DFT results

| compound | space group | case | method | remark | result | experimental value |
|---|---|---|---|---|---|---|
| Mo$_{3}$Nb | Cmcm | at the lattice parameters of Ta$_{3}$Nb | HSE06 | - | mean density of states in a window of roughly ±0.2 eV centred on E$_{F}$ 0.484 states/eV per atom | - |
| CrFeCoSi | F$\bar{4}$3m | - | LDA | - | mean density of states in a window of roughly ±0.2 eV centred on E$_{F}$ 0.813 states/eV per atom; ⟨v$_{F}$⟩ 1.492 10⁵ m/s; spin polarization P close to the Fermi level 87.58 %; maximum site-projected spin moment 1.465 μ_B | - |
| LuSc3O6 | R3 | - | LDA | - | calculated energy band gap 4.18 eV | - |
| KBiSSe | R3m | - | LDA | doubtful | directionally averaged hole effective mass (harmonic mean) 1.678 m0 | - |
| CaCdCu | P4/nmm | - | r²SCAN | - | heat of formation -0.13 eV/atom | - |
| HgSe | P4$_{2}$/mnm | - | PET-MAD-S 1.6 (machine-learned potential) | - | mean atomic volume 31.5 A^3/atom | HgSe (F-43m): volume = 27.98 Å³/atom (diffraction) |
| B$_{4}$As$_{3}$P | P$\bar{4}$3m | - | RPA@r2SCAN | - | heat of formation -0.23 eV/atom | - |
| Ti$_{4}$NbWAl$_{6}$ | C2/m | - | MS-PBEl | - | mean atomic volume 16.1 A^3/atom | - |
| Ta$_{4}$CoSi | I422 | under uniaxial strain of -1.6% in the [110] direction | HSE06 | - | calculated energy band gap 0.00 eV | - |
| AgSn$_{2}$Br$_{5}$ | C2/c | - | r²SCAN | - | heat of formation -0.84 eV/atom | - |
| Na2MoO2S2 | C2/c | - | r²SCAN | - | electron band mass 1.58 m0 | - |
| Sc$_{2}$Zr$_{2}$O$_{7}$ | Fd$\bar{3}$m | - | PBEsol | - | heat of formation -3.32 eV/atom | - |
| Pt$_{8}$B$_{3}$C | P422 | at the lattice parameters of Fe$_{8}$B$_{3}$C | PBEsol | without LO-TO splitting | highest phonon wavenumber at q = 0 (without LO–TO splitting) 773 cm⁻¹ | - |
| NiCu2Al | P4/mmm | - | HSE06 | without LO-TO splitting | highest phonon wavenumber at q = 0 (without LO–TO splitting) 297 cm⁻¹ | - |
| BaSbO$_{3}$ | R3 | at the lattice parameters of BaBiO$_{3}$ | r²SCAN | - | lowest zone-center optical phonon frequency (negative if imaginary) -117.0 cm⁻¹ | - |
| W$_{5}$Pb | Cmmm | - | BEEF-vdW | - | mean atomic volume 17.3 A^3/atom | - |